Simulation summary

In the lab, ZnS0.5Te0.5 (alloy) shows a band gap of 2.36 eV.
Task: estimate the PBE0-1/3 result for Zn2STe [P3m1].
Answer: theoretical widest gap in the density of states around E_F 2.487 eV and theoretical energy separation between the highest filled and lowest empty states 2.487 eV

As measured, CuGaSe2 (I-42d) has a band gap of 1.69 eV (single crystal, listed with 7.7 K photoluminescence data).
Q: What does HSE06 give for chalcopyrite CuGaSe2?
A: The theoretical widest gap in the density of states around E_F is 1.359 eV and the theoretical energy separation between the highest filled and lowest empty states is 1.359 eV.

Task: estimate the HSE06 result for FrAu3Se2 [P-3m1] (remark: doubtful: it relaxed to a cell whose proportions differ from the given one's by over 8%).
Answer: theoretical widest gap in the density of states around E_F 3.020 eV and theoretical energy separation between the highest filled and lowest empty states 3.020 eV

Task: estimate the r²SCAN result for a neutral missing sulfur atom (next to 1 Hg and 5 Mg) in Mg3HgS4 [Cmmm] (supercell size: 32 atoms).
Answer: theoretical widest gap in the density of states around E_F 1.319 eV and theoretical energy separation between the highest filled and lowest empty states 1.319 eV

Experimentally, undoped ZnS (8H, P63mc) has a band gap of 3.83 eV.
Q: What does r2SCANh give for sulfur-site iodine (site 4 of 4) in 8H-ZnS (12.5% I substitution)?
A: The theoretical widest gap in the density of states around E_F is 1.389 eV and the theoretical energy separation between the highest filled and lowest empty states is 0.000 eV.

Task: estimate the HSE06 result for a neutral missing iron atom in RbFeSe2 [C2/c] (supercell size: 32 atoms).
Answer: theoretical widest gap in the density of states around E_F 0.573 eV, theoretical energy separation between the highest filled and lowest empty states 0.229 eV, net spin magnetisation per cell 4 μB and largest local magnetic moment (spin contribution) 3.704 μB

Q: What does DD-r2SCANH give for Rb3TaS2Se2 [Fmm2]?
A: The theoretical widest gap in the density of states around E_F is 4.396 eV and the theoretical energy separation between the highest filled and lowest empty states is 4.396 eV.

Q: What does HSE06 give for Sr2RuAlO6 [Fm-3m] (remark: not the ground state)?
A: The theoretical widest gap in the density of states around E_F is 1.807 eV, the theoretical energy separation between the highest filled and lowest empty states is 1.807 eV and the largest local magnetic moment (spin contribution) is 2.067 μB.

Q: What does WC give for a neutral O vacancy (site 4 of 4) in YLuNb2O8 [P2] (24-atom cell)?
A: The theoretical widest gap in the density of states around E_F is 2.625 eV and the theoretical energy separation between the highest filled and lowest empty states is 0.542 eV.

Experiment gives undoped Li2O (Fm-3m) a band gap of 8.0 eV (single crystal).
Q: What does r2SCAN+D3(BJ) give for oxygen-site arsenic in antifluorite Li2O (site fraction 1/16)?
A: The theoretical widest gap in the density of states around E_F is 3.492 eV and the theoretical energy separation between the highest filled and lowest empty states is 0.000 eV.

Task: estimate the HISS result for aluminum-site mercury (site 2 of 2) in CaAl2O4 [P21/m] (site fraction 1/16).
Answer: theoretical widest gap in the density of states around E_F 3.866 eV, theoretical energy separation between the highest filled and lowest empty states 2.518 eV, net spin magnetisation per cell 1 μB and largest local magnetic moment (spin contribution) 0.307 μB

Q: What does r2SCAN+D3(BJ) give for Ge substituting for P in CsVP2S7 [C2] (1 in 6) (remark: doubtful)?
A: The theoretical widest gap in the density of states around E_F is 0.335 eV.

Task: estimate the DD-RSH-CAM result for neutral antisite selenium on the lead sublattice in Li2PbGeSe4 [I-42m] (supercell size: 32 atoms).
Answer: theoretical widest gap in the density of states around E_F 1.863 eV and theoretical energy separation between the highest filled and lowest empty states 1.863 eV

Task: estimate the r²SCAN result for Se substituting for As (site 7 of 7) in InGa5AlAs7 [Cm] (1 in 21).
Answer: theoretical widest gap in the density of states around E_F 0.803 eV and theoretical energy separation between the highest filled and lowest empty states 0.000 eV

Task: estimate the HSE06 result for sulfur-site bromine (next to 3 Cd and 3 Pb) in Pb2CdS3 [P-3m1] (site fraction 1/27).
Answer: theoretical widest gap in the density of states around E_F 1.270 eV and theoretical energy separation between the highest filled and lowest empty states 0.000 eV

Q: What does HSEsol give for KTlI2 [R-3m]?
A: The theoretical widest gap in the density of states around E_F is 3.675 eV and the theoretical energy separation between the highest filled and lowest empty states is 3.675 eV.

Q: What does r²SCAN give for lead-site antimony in Rb2CdPb [Cmcm] (site fraction 1/8)?
A: The theoretical widest gap in the density of states around E_F is 0.239 eV and the theoretical energy separation between the highest filled and lowest empty states is 0.000 eV.

As measured, undoped SrSnP2O8 (phase not stated) has an optical gap of 3.76 eV (UV absorption edge, UV-Vis absorption).
Task: estimate the GW (G₀W₀@r2SCAN) result for a neutral missing oxygen atom (2-fold site) in SrSnP2O8 [P-3] (supercell size: 36 atoms).
Answer: theoretical widest gap in the density of states around E_F 6.626 eV and theoretical energy separation between the highest filled and lowest empty states 6.626 eV

Q: What does HSE06 give for indium-site tin (site 2 of 2) in In3GaN4 [I-42m] (16.7% Sn substitution)?
A: The theoretical widest gap in the density of states around E_F is 0.514 eV and the theoretical energy separation between the highest filled and lowest empty states is 0.000 eV.

Task: estimate the PBEsol+D3 result for α-BeBr2.
Answer: theoretical widest gap in the density of states around E_F 5.162 eV and theoretical energy separation between the highest filled and lowest empty states 5.162 eV

Task: estimate the HSE06 result for arsenic-site tin in AsNbO4 [P-1] (site fraction 1/6).
Answer: theoretical widest gap in the density of states around E_F 1.502 eV, theoretical energy separation between the highest filled and lowest empty states 1.151 eV, net spin magnetisation per cell 1 μB and largest local magnetic moment (spin contribution) 0.147 μB

Q: What does vdW-DF-cx give for oxygen-site carbon (4-fold site) in MgVO3 [Cmcm] (site fraction 1/18) (remark: doubtful)?
A: The theoretical widest gap in the density of states around E_F is 0.992 eV.

Q: What does HSE06 give for a neutral O vacancy (3-fold site) in SrCO3 [Imm2] (30-atom cell)?
A: The theoretical widest gap in the density of states around E_F is 4.814 eV and the theoretical energy separation between the highest filled and lowest empty states is 4.814 eV.

Q: What does rVV10 give for neutral antisite selenium on the sulfur sublattice in W3MoS2Se6 [Cm] (supercell size: 24 atoms)?
A: The theoretical widest gap in the density of states around E_F is 0.873 eV and the theoretical energy separation between the highest filled and lowest empty states is 0.873 eV.

Task: estimate the HSE06 result for bromine-site oxygen in Ca4N2BrI [R-3m] (site fraction 1/4) (remark: doubtful).
Answer: theoretical widest gap in the density of states around E_F 2.064 eV, net spin magnetisation per cell 1 μB and largest local magnetic moment (spin contribution) 0.535 μB

Measurements on CrSiTe3 (R-3) find a band gap of 0.4 eV (layered rhombohedral R-3, single crystal, 300 K, UV-visible absorption) and an ordered moment of 2.8 μB (rhombohedral van der Waals layered, single crystal, for Cr, 2 K, isothermal magnetization).
Q: What does HSE06 give for CrSiTe3 [R-3]?
A: The theoretical widest gap in the density of states around E_F is 0.841 eV, the theoretical energy separation between the highest filled and lowest empty states is 0.841 eV and the largest local magnetic moment (spin contribution) is 3.444 μB.

Q: What does HISS give for neutral antisite antimony on the arsenic sublattice (site 5 of 5) in InAl5As5Sb [Cm] (supercell size: 36 atoms)?
A: The theoretical widest gap in the density of states around E_F is 1.947 eV and the theoretical energy separation between the highest filled and lowest empty states is 1.947 eV.

Task: estimate the HSE06 result for BaBOF3 [P21/c].
Answer: theoretical widest gap in the density of states around E_F 8.723 eV and theoretical energy separation between the highest filled and lowest empty states 8.723 eV

Task: estimate the HSE06 result for oxygen-site sulfur in BaB2GeO6 [R-3] (site fraction 1/24).
Answer: theoretical widest gap in the density of states around E_F 4.992 eV and theoretical energy separation between the highest filled and lowest empty states 4.992 eV

Task: estimate the HSE06 result for aluminum-site gallium in AgCuAl2S4 [I-42m] (site fraction 1/8).
Answer: theoretical widest gap in the density of states around E_F 2.406 eV and theoretical energy separation between the highest filled and lowest empty states 2.406 eV

Task: estimate the vdW-DF-cx result for alpha-CaB2H8 [Fddd].
Answer: theoretical widest gap in the density of states around E_F 4.907 eV and theoretical energy separation between the highest filled and lowest empty states 4.907 eV

Task: estimate the DD-r2SCANH result for InGa5Al2N8 [P3m1].
Answer: theoretical widest gap in the density of states around E_F 2.906 eV and theoretical energy separation between the highest filled and lowest empty states 2.906 eV